MgCr₄O₈ in F4̄3m; DFT-LDA; net magnetization 0.77 Bohr magnetons per atom
Hf3ZrO8 in P-4m2; PBE0@PBE; theoretical Eg^dir 7.052 eV
ordered MnSe₀.₂₅Te₀.₇₅ in P6̄m2; DFT (PBE); net magnetization 0.00 Bohr magnetons per atom
K₃TaNb₂O₉ in P4mm, +1% uniaxial deformation along [110]; HSE06@PBE; theoretical Eg^dir 4.147 eV
PbMg₄SeTe₄ in R3m; DFT-LDA (remark: doubtful); mh* (harmonic average over directions) 0.945 m0
Zr₂NbN₃ in C2/c; PW91 (remark: doubtful: it includes the strain energy of another functional's geometry); ΔEf -1.75 eV per atom
Zr2N2S in P63/mmc, +3% uniaxial strain along [1-100]; DFT-LDA; unit-cell edge length a 3.640 Å; unit-cell edge length c 12.54 Å; density 5.720 g cm⁻³; average distance from each atom to its closest neighbor 2.244 Å; shortest Zr–neighbor distance in the first coordination shell 2.115 Å; largest Zr–ligand distance in the first coordination shell 2.147 Å; vs experimental value: unstrained Zr2N2S (P63/mmc): a = 3.602, c = 12.817 Å (powder, diffraction)
SnPtS2Se2, sheet, +2.4% biaxial strain in its plane; DFT (PBE) (remark: doubtful: the result may have an error that comes from the set-up or the analysis); CBM effective mass 0.53 m0
ordered Ga₀.₅Al₀.₅Sb₀.₇₅As₀.₂₅ in Amm2; PET-OMat-S (machine-learned potential); Hill-averaged shear modulus GH 30.70 GPa; Hill Young's modulus EH 76.34 GPa; highest Γ-point phonon frequency of the simulation cell 326.5 cm-1; relative energy E_rel (reference: Fmm2 ordering) -0.582 meV per atom
Ca₄SbNbS₈ in C2/m; HSE06 hybrid DFT; theoretical E_gap 0.00 eV
L10 NiZn in P4/mmm, +1% uniaxial deformation along [110]; WC; theoretical E_gap 0.00 eV
Zn3P2 in Pn-3m; r2SCAN meta-GGA; mean density of states in a window of roughly ±0.2 eV centred on EF 0.076 states/eV per atom